Calculations on Ga3PAsSb (C2221) with DFT (PBEsol) yield a lowest optical phonon at the zone centre (negative if imaginary) of 61.38 cm⁻¹, a mean lattice thermal conductivity at 300 K of 18.31 W/(m K) and a mean lattice thermal conductivity at 300 K with a single isotope of each element of 18.68 W/(m K).
With HSE06 hybrid DFT, we obtain for CrCu8 (I4/mmm, no. 139) a volume of 12.5 Å³ per atom.
With r2SCAN meta-GGA, we obtain for ZrGa2 (P6/mmm, no. 191) (+3% shear strain between [0001] and [11-20]) a lowest optical phonon at the zone centre (negative if imaginary) of 18.63 cm⁻¹.
With PET-MAD-S 1.6 (machine-learned potential), we obtain for Sn4SiGe3 (Pmm2, no. 25) (+6.75% shear strain between [001] and [100]) an energy relative to the unstrained cell of 13.07 meV/atom and a shear stress of 2.231 GPa.
Calculations on In2Te5 (I4/m, no. 87) with PET-OMAD-S+D3(BJ) (machine-learned potential) yield a shear modulus (Hill average) of 19.11 GPa, a Young's modulus (Hill average) of 47.40 GPa, an elastic constant C11 of 61.69 GPa, an elastic constant C12 of 18.49 GPa, an elastic constant C13 of 13.81 GPa and an elastic constant C33 of 58.57 GPa.
With r2SCAN meta-GGA, we obtain for YTi5Al4 (P4/mmm, no. 123) an energy of formation of -0.26 eV per atom.
Calculations on Bi3Sb2Se (P-3m1, no. 164) with WC yield a density of states within about 0.2 eV of the Fermi level of 0.642 states/eV per atom.
Calculations on MgPtPd2 (P4/mmm, no. 123) (+1% biaxial strain in the (001) plane) with HSE12s (remark: without LO-TO splitting) yield a top optical phonon of 252 cm⁻¹.
Calculations on Mn2FeGa (F-43m) (-3% biaxial strain in the (001) plane, other dimensions held) with DFT (PBEsol) (remark: doubtful) yield a lowest optical phonon at the zone centre (negative if imaginary) of 210.6 cm⁻¹.
Calculations on fcc Au with DFT (PBEsol) yield a volume of 17.0 Å³ per atom. In experiments on it, the volume is 16.96 Å³/atom (diffraction).
Calculations on AgBiOTe (P4/nmm, no. 129) (+0.75% shear strain between [001] and [110]) with SevenNet-l3i5 (machine-learned potential) yield a lowest optical phonon at the zone centre (negative if imaginary) of 20.28 cm⁻¹.
Calculations on RuAl2 (Fddd, no. 70) (+0.75% uniaxial strain along [010]) with r2SCAN meta-GGA yield a volume of 13.8 Å³ per atom.
Calculations on Mg2RuZn (Imm2, no. 44) with DFT (PBEsol) yield a theoretical band gap of 0.00 eV.
Calculations on V4Si3GeS4 (I-42m) with r²SCAN+rVV10 yield a lowest optical phonon at the zone centre (negative if imaginary) of 111.0 cm⁻¹.
With DFT (PBEsol), we obtain for Be2CdZn2S5 (R3m) (+1% biaxial strain in the (11-20) plane) (remark: without LO-TO splitting) a top optical phonon of 614 cm⁻¹.
Calculations on Ruddlesden–Popper Sr3Ti2O7 (I4/mmm) with r2SCAN meta-GGA yield a lattice constant a of 3.902 Å, a lattice constant c of 20.34 Å, a density of 5.045 g/cm³, a mean distance to the nearest neighbour of 2.111 Å, a shortest distance from Ti to its first shell of neighbours of 1.951 Å and a longest distance from Ti to its first shell of neighbours of 1.985 Å. Measurements on it find a = 3.9, c = 20.4 Å (Ruddlesden-Popper).
Calculations on TiOsCoGa (F-43m, no. 216) with HSE06 hybrid DFT (remark: doubtful) yield a theoretical band gap of 0.69 eV.
Calculations on KNa2VSe4 (I-42m, no. 121) with r²SCAN-L yield a mean electron mass of 1.15 electron masses.
Calculations on Ga5P3As2 (I-4m2, no. 119) with DFT (PBEsol) yield a shear modulus (Hill average) of 49.00 GPa, a Young's modulus (Hill average) of 121.7 GPa, an elastic constant C11 of 152.5 GPa, an elastic constant C12 of 27.58 GPa and an elastic constant C13 of 55.64 GPa.
Calculations on NbAu (Pmma, no. 51) with DFT (PBEsol) yield a density of states within about 0.2 eV of the Fermi level of 0.723 states/eV per atom, a mean Fermi velocity of 4.520 10⁵ m/s, a shear modulus (Hill average) of 65.91 GPa, a Young's modulus (Hill average) of 178.4 GPa, a Drude plasma energy (mean over directions) of 5.230 eV and a resistivity times mean free path, ρλ (mean over directions) of 9.547 10⁻¹⁶ Ω m².
With HSE06 hybrid DFT, we obtain for Ti2NbPt (Fm-3m, no. 225) a bulk modulus of 188 GPa.
With PET-MAD-S 1.6 (machine-learned potential), we obtain for Co4ZrTaSi4 (Cmmm) (+1.6% biaxial strain in the (001) plane) a lowest optical phonon at the zone centre (negative if imaginary) of 71.79 cm⁻¹.
Calculations on LuNbS4 (P2/c, no. 13) with HSE06 hybrid DFT (remark: without LO-TO splitting) yield a top optical phonon of 443 cm⁻¹.
With r²SCAN+rVV10, we obtain for Ag2Cu3Al2 (C2/m, no. 12) an energy of formation of -0.10 eV per atom.
Calculations on NbCr2C2N (Amm2, no. 38) with optPBE-vdW yield a volume of 9.4 Å³ per atom.
With r2SCAN meta-GGA, we obtain for FePbF6 (Fm-3m) a density of 4.358 g/cm³, a mean distance to the nearest neighbour of 1.948 Å, a lattice constant a of 8.314 Å and a mean distance from the Pb site to its 6 nearest neighbours of 2.252 Å.
Calculations on KLi3TiS4 (P-43m, no. 215) with HSE06 hybrid DFT yield a volume of 25.4 Å³ per atom.
With DFT (PBEsol), we obtain for CrB-type ZrSi (+1.2% uniaxial strain along [010]) a volume of 17.4 Å³ per atom. Experimentally, unstrained ZrSi (Cmcm) has a volume of 17.49 Å³/atom (diffraction).
Calculations on MgTlInCl4 (Cm, no. 8) with DFT (PBEsol) yield an energy of formation of -1.33 eV per atom.
With DFT (PBEsol), we obtain for CsHS (P21/m, no. 11) (-0.5% biaxial strain in the (010) plane) a lowest optical phonon at the zone centre (negative if imaginary) of 12.87 cm⁻¹, a mean electronic relative permittivity of 2.997 and a long-wavelength refractive index (mean over directions) of 1.731.
With r2SCAN meta-GGA, we obtain for SeO2 (P212121, no. 19) a lowest optical phonon at the zone centre (negative if imaginary) of 44.73 cm⁻¹, a mean electronic relative permittivity of 3.761 and a long-wavelength refractive index (mean over directions) of 1.939. In the lab, SeO2 (P42/mbc) shows a refractive index of 1.76 (at 589 nm).
Calculations on Cs2H4AsP (Imm2, no. 44) with r²SCAN+D3(BJ) yield a hole mass (harmonic mean over directions) of 0.632 m_e, a highest zone-centre vibration of the computed cell of 2300 cm⁻¹ and an energy of mixing from CsH2As and CsH2P in the Amm2 structure of 0.962 meV/atom.